Computed values

Q: What does HSE06 give for NaInS2 (space group R-3m)?
A: The calculated band gap is 2.8 eV.
In the lab, it shows a band gap of 2.3 eV.

Task: estimate the GW (G0W0 from r2SCAN) result for VSbO4 (space group C2/c).
Answer: calculated band gap 3.2 eV

Q: What does HSE06 give for Tl2MoO4 (space group P212121)?
A: The calculated band gap is 4.1 eV.

Q: What does DD-r2SCANH with spin-orbit coupling give for KCuZrSe3 (space group Cmmm)?
A: The calculated band gap is 1.0 eV.
Measurements on KCuZrSe3 (Cmcm) find a band gap of 0.9 eV (powder, diffuse reflectance).

Task: estimate the HSE06 result for KBrO3 (space group R3m).
Answer: calculated band gap 5.6 eV

Task: estimate the r²SCAN result for LiLa2Ga (space group Fm-3m).
Answer: calculated band gap 0.0 eV

Q: What does DD-r2SCANH with spin-orbit coupling give for Tl2MgBr2Cl2 (space group I4/mmm)?
A: The calculated band gap is 5.0 eV.

Q: What does r²SCAN give for CaHf2TiN4 (space group R-3m)?
A: The calculated band gap is 0.0 eV.